Computed values

| compound | space group | experimental value | method | calculated band gap [eV] |
|---|---|---|---|---|
| Ag3Sn2Ge3As6 | I-43m, no. 217 | - | r2SCAN | 0.33 |
| YTa3N6 | P21/m, no. 11 | - | HSE06 | 1.30 |
| sodalite-type Na4Ga3Ge3O12Cl | - | - | HSE06 | 5.46 |
| AuGeSiP3 | Cc, no. 9 | - | r2SCAN+rVV10 | 0.10 |
| Ba3Rh2F12 | Pn-3m, no. 224 | - | HSE06 | 4.61 |
| BaPbF6 | R-3 | - | DD-r2SCANH with spin-orbit coupling | 7.89 |
| Ca3Bi2O8 | I41/a, no. 88 | - | HSE06 | 2.19 |
| cubic SrTiO3 | - | band gap = 3.2 eV (powder, photoelectrochemical photocurrent spectrum) | HSE06 | 3.34 |